Simulation summary

| compound | symmetry | case | experiment | functional | calculated band-gap energy [eV] |
|---|---|---|---|---|---|
| CaScNi2Al4 | No. 38 | - | - | HISS+SOC | 0.00 |
| Cu2MnSiSe4 | No. 121 | (001) in-plane biaxial strain of +1.6% | - | PBEsol+DMFT | 1.37 |
| fluorite-type SrCl2 | No. 225 | (001) in-plane biaxial strain of -4.5% | unstrained SrCl2 (Fm-3m): band gap 7.5 eV (Cl K and L2) | PBEsol | 4.93 |
| SrMg2N2 | P-3m1 | - | - | HSE06 | 2.92 |
| InAl4Sb3As2 | R3m | - | - | WC | 0.46 |
| 3R-MoS2 | - | at 2 GPa | - | HSE06+D3(BJ) | 1.10 |
| MgY2Ag | No. 123 | - | - | HSE06 | 0.00 |
| wurtzite ZnS | - | [1-100] axis strained uniaxially by -3% | unstrained ZnS (2H, P63mc): band gap 3.91 eV (2 K, gap at Gamma) | HSE06 | 3.37 |
| Rb4H2ClBr | No. 10 | at 6 GPa | - | mBEEF | 4.54 |
| HgInBiSe | No. 160 | - | - | HSE06 | 0.00 |
| BaCaTe2 | No. 123 | same cell size and shape as SrCaTe2 | - | GLLB-SC | 2.66 |
| SnGeSSe | No. 160 | at 0.5 GPa | - | HSE06 | 0.50 |
| Hf2N2O | No. 139 | - | - | r²SCAN | 2.38 |
| Na3InP2O8 | No. 12 | - | - | r2SCAN+D3(BJ)-ATM | 4.24 |
| NbMnRuIr | No. 216 | - | - | HSE06 | 0.00 |
| ScGaAlN3 | No. 156 | (0001) in-plane biaxial strain of -0.75% | - | DSH | 2.81 |